Computed values

With DFT (r2SCAN), we obtain for strontium tantalum oxide (Sr3Ta2O8) (R-3m) (under uniaxial strain of -2% in the [1-100] direction) a mean atomic volume of 16 A^3/atom. Calculations on rubidium hafnium selenide (Rb4HfSe4) (I-42m) (ε_biax = +1.5% in the (001) plane) with DFT (r2SCAN) yield a mean atomic volume of 51 A^3/atom. Calculations on Y2TiIr3 (P4/mmm) with PET-MAD-S 1.6 (machine-learned potential) yield a mean atomic volume of 18 A^3/atom. When C3H3N3S3 (P-1) is measured, the volume is 13.54 Å³/atom (173 K, diffraction). With rVV10, we obtain for C3H3N3S3 (P-1) a mean atomic volume of 13 A^3/atom. With PET-MAD-S 1.6 (machine-learned potential), we obtain for francium copper silver phosphide (Fr3CuAg2P2) (C2/m) a mean atomic volume of 32 A^3/atom. Calculations on hafnium molybdenum tungsten nitride (HfMoWN3) (Imm2) (at a pressure of 5 GPa) with PET-OMat-S (machine-learned potential) yield a mean atomic volume of 11 A^3/atom. With rev-vdW-DF2, we obtain for Ga2AlN2Sb (P63mc) a mean atomic volume of 16 A^3/atom. With r²SCAN+SOC, we obtain for W4Nb5 intermetallic (P-3m1) a mean atomic volume of 17 A^3/atom. With DFT (r2SCAN), we obtain for PdPtAuZn intermetallic (I4/mmm) a mean atomic volume of 15 A^3/atom. With PET-MAD-S 1.6 (machine-learned potential), we obtain for RbIF6 (R-3m) a mean atomic volume of 18 A^3/atom. In experiments on C52H32N6 (P-1) at ambient pressure, the volume is 10.63 Å³/atom (295 K, diffraction). Calculations on C52H32N6 (P-1) (at a pressure of 1 GPa) with r²SCAN+D3(BJ) (remark: doubtful: the cell isn't fully relaxed) yield a mean atomic volume of 9 A^3/atom. Calculations on Mg2GaSbN4 (Pmn21) with BEEF-vdW yield a mean atomic volume of 13 A^3/atom. With MACE-MPA-0 (machine-learned potential), we obtain for magnesium vanadium oxide (Mg2V3O8) (C2/m) (ε_biax = +1.5% in the (001) plane) a mean atomic volume of 11 A^3/atom. Calculations on Ti2WCN2 (I4mm) (at 8 GPa) with DFT (PBEsol) yield a mean atomic volume of 9 A^3/atom. With PET-OMat-S (machine-learned potential), we obtain for cobalt nickel antimonide (CoNi6Sb) (P4/mmm) (ε_biax = -0.5% in the (110) plane) a mean atomic volume of 12 A^3/atom. Measurements on unstrained SnS (Pnma) find a volume of 24.31 Å³/atom (diffraction). With DFT (PBEsol), we obtain for alpha-SnS (Pnma) (ε_biax = -0.8% in the (001) plane) (remark: doubtful: it relaxed to a cell whose proportions differ from the given one's by over 8%) a mean atomic volume of 23 A^3/atom. Calculations on stannite Cu2CdSnTe4 (under uniaxial strain of +3% in the [110] direction) with DFT (PBEsol) yield a mean atomic volume of 30 A^3/atom. Experimentally, CuInTe2 (I-42d) has a volume of 29.33 Å³/atom (diffraction). Calculations on chalcopyrite CuInTe2 with DFT (PBEsol) yield a mean atomic volume of 30 A^3/atom. Calculations on SrNi2Sn2 intermetallic (I4/mmm) with hybrid DFT (HSE06) yield a mean atomic volume of 22 A^3/atom. Calculations on Mo3Pt5 intermetallic (Pmm2) (under uniaxial strain of +2.4% in the [100] direction) with DFT (r2SCAN) yield a mean atomic volume of 15 A^3/atom. Calculations on Hg4Be3Se2Te5 (R3m) with PET-OMAD-S (machine-learned potential) yield a mean atomic volume of 27 A^3/atom. With SevenNet-l3i5 (machine-learned potential), we obtain for CsGa6 intermetallic (Pm-3m) a mean atomic volume of 35 A^3/atom. With DFT (r2SCAN), we obtain for Cu2ZnSnSSe3 (P1) a mean atomic volume of 22 A^3/atom. With DFT (r2SCAN), we obtain for calcium cobalt germanide (CaCo2Ge2) (I4/mmm) a mean atomic volume of 16 A^3/atom. Calculations on zinc nitride (ZnN6) (C2) (ε_biax = -2% in the (001) plane) with hybrid DFT (HSE06) yield a mean atomic volume of 15 A^3/atom. Calculations on PbHgS2 (P3m1) with DFT (PBEsol) yield a mean atomic volume of 26 A^3/atom. With MACE-MPA-0+D3(BJ) (machine-learned potential), we obtain for Hf3SnS7Se (P3m1) a mean atomic volume of 22 A^3/atom. With DFT (LDA), we obtain for Cd4Mg2SeTe5 (Cm) a mean atomic volume of 32 A^3/atom. With PET-OMat-S (machine-learned potential), we obtain for NaSbTe2 (R3m) a mean atomic volume of 33 A^3/atom. In the lab, K2TcF6 (P-3m1) shows a volume of 14.91 Å³/atom (213 K, diffraction). Calculations on potassium technetium fluoride (K2TcF6) (P-3m1) with PET-MAD-S 1.6 (machine-learned potential) yield a mean atomic volume of 15 A^3/atom. Calculations on Co2FeSi (P4/mmm) with SevenNet-l3i5 (machine-learned potential) yield a mean atomic volume of 11 A^3/atom. Calculations on Ag2CdSnSTe3 (Cm) (Cm configuration, 67% heteroatomic pairs) with PET-OMat-S (machine-learned potential) yield a mean atomic volume of 32 A^3/atom.